First-principles data

Crystal, Symmetry, Case, Theory, Remark, Result, experiment
Cs2NaAsBr2Cl4, I4/mmm, -, PET-MAD-S 1.6 (machine-learned potential), -, volume 31 Å³ per atom, -
NaCl-type gallium monotelluride, -, under uniaxial strain of -2% in the [111] direction, DFT (LDA), -, volume 24 Å³ per atom, unstrained GaTe (C2/m): volume = 29.94 Å³/atom (diffraction)
Fe7Co, "Fm-3m, no. 225", -, DFT-PBEsol, doubtful, energy of formation 0.1 eV per atom, -
Li3PTe4, "P-43m, no. 215", -, DFT-r2SCAN, -, density 2.961 g/cm³; mean distance to the nearest neighbour 2.596 Å; lattice constant a 6.806 Å; mean distance from the Te site to its first shell of neighbours 2.460 Å, -
Al3GaAsSb3, "Amm2, no. 38", external pressure of 1 GPa, DFT-HSE06, without LO-TO splitting, top optical phonon 361 cm⁻¹, -
LuO2, "C2/m, no. 12", -, DFT-r2SCAN, -, volume 12 Å³ per atom, -
AlCuNiTa, "F-43m, no. 216", with the lattice vectors of TaIrCuAl, DFT-PBEsol, -, net moment 0.0 μB per atom, -
GdOF, P4/nmm, -, DFT-PBEsol, without LO-TO splitting, top optical phonon 522 cm⁻¹, -
CsAgSiC, Ama2, -, MACE-MPA-0 (machine-learned potential), -, highest zone-centre vibration of the computed cell 1098 cm⁻¹, -
Y2Ba2AsP, "Imma, no. 74", -, DFT-r2SCAN, without LO-TO splitting, top optical phonon 238 cm⁻¹, -
zinc-blende ZnS, "F-43m, no. 216", +1.6% (110) biaxial strain, vdW-DF3-opt1, -, calculated smallest direct gap 1.818 eV, "unstrained ZnS (sphalerite, F-43m): band gap = 3.67 eV"
TlHF2, "R-3m, no. 166", under uniaxial strain of -0.5% in the [0001] direction, DFT-PBEsol, -, "energy relative to the unstrained cell 0.024 meV/atom; uniaxial stress, positive in tension -0.079 GPa", -